{"compound": "Pb2HgSn2Te5", "space_group": "P4mm", "system": "at 4 GPa", "method": "LDA+SOC", "N(E) within ~0.2 eV of EF [states/eV per atom]": 0.337}
{"compound": "Ni₄PtCo₂Fe", "space_group": "P4mm", "method": "DFT-r2SCAN", "N(E) within ~0.2 eV of EF [states/eV per atom]": 0.813, "degree of spin polarisation around EF [%]": -60.29, "largest local spin magnetic moment μ_spin [μB]": 3.051}
{"compound": "rock-salt gadolinium nitride", "system": "-1.5% (001) biaxial strain", "method": "DFT-PBE", "N(E) within ~0.2 eV of EF [states/eV per atom]": 0.061, "degree of spin polarisation around EF [%]": 70.71, "largest local spin magnetic moment μ_spin [μB]": 6.940, "measured": "GdN (Fm-3m): ordered moment 7 μB (film, 79.4 nm, for Gd, SQUID saturation magnetisation)"}
{"compound": "SnMgCTe", "space_group": "R3m", "method": "WC+SOC", "N(E) within ~0.2 eV of EF [states/eV per atom]": 0.166, "mean Fermi velocity ⟨vF⟩ [10⁵ m/s]": 2.884}
{"compound": "CrZr₂B₂", "space_group": "P4/mbm", "system": "(100)-layered antiferromagnetic order", "method": "DFT-PBE", "N(E) within ~0.2 eV of EF [states/eV per atom]": 0.713, "largest local spin magnetic moment μ_spin [μB]": 0.746, "energy relative to the FM-initialized state [meV per Cr atom]": 5.80}
{"compound": "ordered Ba₀.₅Sr₀.₅VO₃", "space_group": "Fm-3m", "method": "DFT-PBEsol", "N(E) within ~0.2 eV of EF [states/eV per atom]": 0.330}
{"compound": "Fe₂BaP₂I₂", "space_group": "Immm", "method": "DFT-r2SCAN", "remark": "doubtful: the cells may differ in a second way, such as a distortion that only some of them made, so their differences needn't come from the stated change", "N(E) within ~0.2 eV of EF [states/eV per atom]": 0.348, "degree of spin polarisation around EF [%]": -0.98, "largest local spin magnetic moment μ_spin [μB]": 1.609}
{"compound": "WSr₂O₄", "space_group": "I4/mmm", "system": "at 6 gigapascals", "method": "DFT-PBEsol", "N(E) within ~0.2 eV of EF [states/eV per atom]": 0.314}
{"compound": "ordered W₀.₅Mo₀.₅OS", "space_group": "P-6m2", "method": "PBE+D3(BJ)", "N(E) within ~0.2 eV of EF [states/eV per atom]": 0.113, "isotropic shear modulus μ (Hill approximation) [GPa]": 47.39, "E_Hill [GPa]": 118.5, "C11 [GPa]": 342.1, "C12 [GPa]": 83.32, "C13 [GPa]": 13.41}
{"compound": "Al₄Ni₃Pt", "space_group": "P4/mmm", "system": "-3% [110] uniaxial strain", "method": "DFT-PBE", "N(E) within ~0.2 eV of EF [states/eV per atom]": 0.422}
{"compound": "NiIrSi₂", "space_group": "Pmn2₁", "method": "r²SCAN+rVV10", "N(E) within ~0.2 eV of EF [states/eV per atom]": 0.156}
{"compound": "InNbScC", "space_group": "P-6m2", "method": "DFT-PBEsol", "N(E) within ~0.2 eV of EF [states/eV per atom]": 0.383}